Compound	Space group	System	Theory	Remark	Result	experiment
SnSiO4	P2	-2% uniaxial strain along [010]	r²SCAN	-	electron effective mass 0.48 m0	-
La$_{2}$RuAlO$_{6}$	R$\bar{3}$	-1.5% [0001] uniaxial strain	PBE	-	DOS within ~0.2 eV of E$_{F}$ 0.467 states/eV per atom; spin polarization ratio near the Fermi energy -93.59 %; maximum spin magnetic moment on a single atom 0.737 μB; strain energy per atom 1.588 meV atom⁻¹; uniaxial stress (tension positive) -2.699 GPa	-
BiSb$_{3}$Se$_{3}$Te$_{3}$	R3m	P = 3 GPa	LDA	-	volume per atom 27 Å3/atom	-
PbSnSTe	C2/m	-	HSE06@PBE	-	calculated VBM–CBM gap 0.4 eV	-
Sc$_{2}$Sb$_{2}$Se$_{3}$Te$_{3}$	Cm	-	PBE+D3(BJ)	-	density 5.754 g/cm^3; ⟨d$_{NN}$⟩ 2.778 Å; cell length a 19.54 Å; unit-cell parameter b 4.047 Å; length of lattice vector c 7.006 Å; conventional-cell β 96.88 deg	-
TaWCN	R3m	-	PET-MAD-S 1.6 (machine-learned potential)	-	bulk modulus 286 GPa	-
perovskite TbCrO$_{3}$	-	-	PBE+U	-	ΔH$_{f}$ -3.2 eV per atom	-
GaInAsN	R3m	-	PET-MAD-S 1.6 (machine-learned potential)	-	ΔH$_{f}$ 0.1 eV per atom	-
HfZr$_{3}$C$_{4}$	Pm$\bar{3}$m	-	PW91	-	ΔH$_{f}$ -1.0 eV per atom	-
Ge2SSe	-	sheet, +2% biaxial strain in its plane	r²SCAN	doubtful: it relaxed to a cell whose proportions differ from the given one's by over 8%	calculated VBM–CBM gap 2.1 eV	-
phenacite-type Ge$_{3}$N$_{4}$	-	-	PBEsol	-	static relative permittivity 10	Ge3N4 (phase not stated): static permittivity = 6.5 (film)
LuTlSe$_{2}$	R$\bar{3}$m	-	PBEsol	-	density 8.330 g/cm^3; ⟨d$_{NN}$⟩ 2.908 Å; cell length a 4.025 Å; length of lattice vector c 22.91 Å; average of the 6 shortest interatomic distances from the Lu site 2.798 Å	a = 4.066, c = 23.177 Å (powder XRD)
NaNdZr$_{2}$O$_{6}$	Fm$\bar{3}$m	P = 20 GPa	LAK	-	magnetic moment 0.3 μB/atom	-
Hf$_{2}$VN$_{3}$	P$\bar{3}$m1	lattice fixed to that of Hf$_{2}$ZrN$_{3}$	WC	-	calculated VBM–CBM gap 0.0 eV	-
InB$_{3}$N$_{2}$P$_{2}$	Amm2	-	PBEsol	-	density 4.099 g/cm^3; ⟨d$_{NN}$⟩ 1.693 Å; cell length a 2.949 Å; unit-cell parameter b 8.547 Å; length of lattice vector c 7.625 Å; average of the 2 shortest interatomic distances from the In site 2.252 Å	-
In$_{3}$AlGa$_{2}$P$_{6}$	P31m	biaxially strained by -2% in the (0001) plane	PBEsol	doubtful	mean electronic dielectric constant ε$_{∞}$ 10.15; orientationally averaged refractive index in the long-wavelength limit 3.186	-
α-quartz SiO$_{2}$	-	P = 5 GPa	GW (G₀W₀@PBE)	-	calculated VBM–CBM gap 9.0 eV	SiO2 (quartz, P3121) at ambient pressure: band gap = 9.0 eV (approximate)
zinc-blende CrSb	F$\bar{4}$3m	-	MACE-MPA-0 (machine-learned potential)	-	ΔH$_{f}$ 0.6 eV per atom	CrSb (P63/mmc): formation enthalpy = -5.999 kJ/mol, or -0.03109 eV/atom (powder, 298 K, high-temperature direct synthesis calorimetry)
HfVO$_{4}$	P$\bar{4}$m2	-	PBEsol	-	volume per atom 10 Å3/atom	-
Cs2PbSnICl5	Pmmm	-	PET-MAD-S 1.6+D3(BJ) (machine-learned potential)	-	ΔH$_{f}$ -1.7 eV per atom	-
monoclinic HfO$_{2}$	P2$_{1}$/c	-	PET-OMAD-S (machine-learned potential)	-	volume per atom 11 Å3/atom	volume = 11.53 Å³/atom (diffraction)
Zn$_{4}$Co$_{6}$O$_{13}$	Fmm2	-	r²SCAN	-	magnetic moment 0.0 μB/atom	-
Fe$_{3}$CoPt$_{8}$	P2/m	-	PET-OMat-S (machine-learned potential)	not the ground state	G$_{Hill}$ 88.43 GPa; Young's modulus (Voigt–Reuss–Hill average) 229.2 GPa	-
WTi$_{2}$VO$_{8}$	Pmmm	-	SevenNet-0 (machine-learned potential)	doubtful: it relaxed to a cell whose proportions differ from the given one's by over 8%	lowest optical-branch frequency at the BZ center (negative for an imaginary mode) -208.2 cm-1	-